Calculated properties

Task: estimate the PBE result for InScN2 [#156] (remark: without LO-TO splitting).
Answer: highest-frequency Γ mode without LO–TO splitting 548 cm^-1

Task: estimate the PBE result for CoMoSi2 [#123] (remark: without LO-TO splitting).
Answer: highest-frequency Γ mode without LO–TO splitting 333 cm^-1

Task: estimate the LDA result for Li2O [Pn-3m] (remark: without LO-TO splitting).
Answer: highest-frequency Γ mode without LO–TO splitting 782 cm^-1
As measured, Li2O (antifluorite, Fm-3m) has a highest zone-centre phonon of 520 cm⁻¹ (powder, Raman spectroscopy).

Q: What does PBE give for GeHfO4 [Cmmm] (-0.8% uniaxial strain along [001]) (remark: without LO-TO splitting)?
A: The highest-frequency Γ mode without LO–TO splitting is 785 cm^-1.

Q: What does PET-MAD-S 1.6 (machine-learned potential) give for CSi5N8 [#82] (remark: without LO-TO splitting)?
A: The highest-frequency Γ mode without LO–TO splitting is 1001 cm^-1.

Q: What does GFN1-xTB (tight binding) give for Co3RuSi8 [#65] (remark: without LO-TO splitting)?
A: The highest-frequency Γ mode without LO–TO splitting is 407 cm^-1.

Q: What does GFN1-xTB (tight binding) give for Sn2Si3Ge5 [#119] (remark: without LO-TO splitting)?
A: The highest-frequency Γ mode without LO–TO splitting is 337 cm^-1.

Q: What does PBE give for NaCl-type LaS (+2% biaxial strain in the (001) plane, other dimensions held) (remark: without LO-TO splitting)?
A: The highest-frequency Γ mode without LO–TO splitting is 250 cm^-1.

Q: What does r2SCAN+rVV10 give for CoMnLi2P2 [#115] (remark: without LO-TO splitting)?
A: The highest-frequency Γ mode without LO–TO splitting is 433 cm^-1.

Q: What does PET-OMat-S (machine-learned potential) give for Cu2Mn2PAs [P4mm] (remark: without LO-TO splitting)?
A: The highest-frequency Γ mode without LO–TO splitting is 371 cm^-1.

Task: estimate the PET-MAD-S 1.6 (machine-learned potential) result for La2O3 [P-3m1] (remark: without LO-TO splitting).
Answer: highest-frequency Γ mode without LO–TO splitting 444 cm^-1
In experiments on La2O3 (P-3m1), the highest zone-centre phonon is 408 cm⁻¹ (single crystal, Raman spectroscopy).

Task: estimate the SCAN result for rock-salt NbC [#225] (remark: without LO-TO splitting).
Answer: highest-frequency Γ mode without LO–TO splitting 491 cm^-1
In the lab, it shows a zone-centre TO phonon of 17 THz (zone-centre optical mode, TO and LO not distinguished).

Q: What does PET-MAD-S 1.6 (machine-learned potential) give for B1 SrS (+1% uniaxial strain along [001]) (remark: without LO-TO splitting)?
A: The highest-frequency Γ mode without LO–TO splitting is 191 cm^-1.
Experiment gives unstrained SrS (Fm-3m) a zone-centre TO phonon of 185 cm⁻¹.

Q: What does MACE-MPA-0 (machine-learned potential) give for GaInCuO4 [#74] (remark: without LO-TO splitting)?
A: The highest-frequency Γ mode without LO–TO splitting is 525 cm^-1.

Q: What does PET-OMat-S (machine-learned potential) give for AlCuCo2 [#123] (remark: without LO-TO splitting)?
A: The highest-frequency Γ mode without LO–TO splitting is 318 cm^-1.

Q: What does MACE-MPA-0+D3(BJ) (machine-learned potential) give for ZnMgSi2O6 [#146] (remark: without LO-TO splitting)?
A: The highest-frequency Γ mode without LO–TO splitting is 771 cm^-1.

Q: What does PBE+D3(BJ) give for 1T-SnS2 (remark: without LO-TO splitting)?
A: The highest-frequency Γ mode without LO–TO splitting is 333 cm^-1.
Measurements on SnS2 (P-3m1) find a highest zone-centre phonon of 339 cm⁻¹ (single crystal, room-temperature far-infrared reflectivity).

Task: estimate the PET-OMat-S (machine-learned potential) result for Al2Ni [#164] (remark: without LO-TO splitting).
Answer: highest-frequency Γ mode without LO–TO splitting 364 cm^-1

Q: What does LDA give for Sn2GeC [#156] (remark: without LO-TO splitting)?
A: The highest-frequency Γ mode without LO–TO splitting is 532 cm^-1.

Task: estimate the r2SCAN result for MgTaNbO6 [P-421m] (-0.8% uniaxial strain along [001]) (remark: without LO-TO splitting).
Answer: highest-frequency Γ mode without LO–TO splitting 883 cm^-1

Q: What does r2SCAN+SOC give for a two-dimensional crystal of GeF4 (remark: without LO-TO splitting)?
A: The highest-frequency Γ mode without LO–TO splitting is 849 cm^-1.

Q: What does PBEsol give for Sn2GeSi [P-4m2] (+1% biaxial strain in the (001) plane, other dimensions held) (remark: without LO-TO splitting)?
A: The highest-frequency Γ mode without LO–TO splitting is 324 cm^-1.

Task: estimate the PBEsol result for Nb4TaN5 [#187] (remark: without LO-TO splitting).
Answer: highest-frequency Γ mode without LO–TO splitting 622 cm^-1

Q: What does PET-OMAD-S+D3(BJ) (machine-learned potential) give for InGaSeTe [R3m] (+3% biaxial strain in the (0001) plane) (remark: without LO-TO splitting)?
A: The highest-frequency Γ mode without LO–TO splitting is 246 cm^-1.

Task: estimate the rSCAN result for AlGaP2 [P-4m2] (-2.25% uniaxial strain along [110]) (remark: without LO-TO splitting).
Answer: highest-frequency Γ mode without LO–TO splitting 443 cm^-1

Q: What does PET-OMAD-S (machine-learned potential) give for BiLi3O4 [#31] (remark: without LO-TO splitting)?
A: The highest-frequency Γ mode without LO–TO splitting is 633 cm^-1.

Task: estimate the PBE result for rock-salt SnSe [Fm-3m] (-1.5% uniaxial strain along [001]) (remark: without LO-TO splitting).
Answer: highest-frequency Γ mode without LO–TO splitting 31 cm^-1

Q: What does PBEsol give for GaTaC2 [P63mc] (remark: without LO-TO splitting)?
A: The highest-frequency Γ mode without LO–TO splitting is 791 cm^-1.

Task: estimate the SevenNet-0 (machine-learned potential) result for SnZnLu [#46] (remark: doubtful: it relaxed to a cell whose proportions differ from the given one's by over 8%; without LO-TO splitting).
Answer: highest-frequency Γ mode without LO–TO splitting 198 cm^-1

Task: estimate the SevenNet-0 (machine-learned potential) result for Eu2OSe [#166] (remark: without LO-TO splitting).
Answer: highest-frequency Γ mode without LO–TO splitting 221 cm^-1

Task: estimate the EAM (force field) result for NiPd3Co4 [#38] (remark: without LO-TO splitting).
Answer: highest-frequency Γ mode without LO–TO splitting 269 cm^-1

Q: What does PBEsol give for BaCaTi2O6 [I-42m] (on the lattice of SrCaTi2O6) (remark: without LO-TO splitting)?
A: The highest-frequency Γ mode without LO–TO splitting is 825 cm^-1.